Calculated properties

YScAu4 in C2/m / hybrid DFT (HSE06) (remark: without LO-TO splitting) / top optical phonon 238 cm⁻¹
MgSnS3 in R-3 / HSE06+D3(BJ) (remark: without LO-TO splitting) / top optical phonon 382 cm⁻¹
epsilon-indium(II) selenide, [11-20] axis strained uniaxially by +1.5% / DFT (LDA) (remark: without LO-TO splitting) / top optical phonon 229 cm⁻¹ [lab value: unstrained InSe (P-6m2): highest zone-centre phonon = 226 cm⁻¹ (Raman scattering)]
InAu2Sb in R-3m, +1.6% uniaxial strain along [1-100] / DFT (r2SCAN) (remark: without LO-TO splitting) / top optical phonon 119 cm⁻¹